Calculated properties

K₃In₃SnS₈ (R3̄m) / r²SCAN+rVV10 / mean Bader basin volume (K) 21.2 Å³ / mean Bader basin volume (In) 15.1 Å³ / mean Bader basin volume (Sn) 14.8 Å³ / mean Bader basin volume (S) 30.2 Å³
LaAu4Zn6 (P-6m2) / DFT (r2SCAN) / mean Bader basin volume (La) 22.4 Å³ / mean Bader basin volume (Au) 23.3 Å³ / mean Bader basin volume (Zn) 13.7 Å³
Y₃Pt₄In₄ (Immm) / DFT (r2SCAN) / elastic constant (C44) 28.7 GPa / elastic constant (C55) 29.8 GPa / elastic constant (C66) 63.0 GPa
SbSiTe3 (R-3) / DFT (r2SCAN) / r2SCAN gap without the coupling 0.74 eV [experiment: band gap = 0.6 eV (powder, optical absorption edge)]
Rb₄OBrCl (Cmcm) / r²SCAN+rVV10 / mean Bader basin volume (Rb) 29.1 Å³ / mean Bader basin volume (O) 19.0 Å³ / mean Bader basin volume (Br) 48.7 Å³ / mean Bader basin volume (Cl) 43.3 Å³
Cu₅AuZn₄ (P4/mmm) / DFT (r2SCAN) / formation energy -0.1 eV per atom
W₂GaSi₃ (P4mm) / DFT (r2SCAN) / mean Bader basin volume (W) 15.7 Å³ / mean Bader basin volume (Ga) 12.5 Å³ / mean Bader basin volume (Si) 13.1 Å³
Y₂NbRh₃ (R3̄m) / DFT (r2SCAN) / reflectance (450 nm) 53 % / reflectance (550 nm) 55 % / reflectance (633 nm) 56 % / reflectance (650 nm) 56 %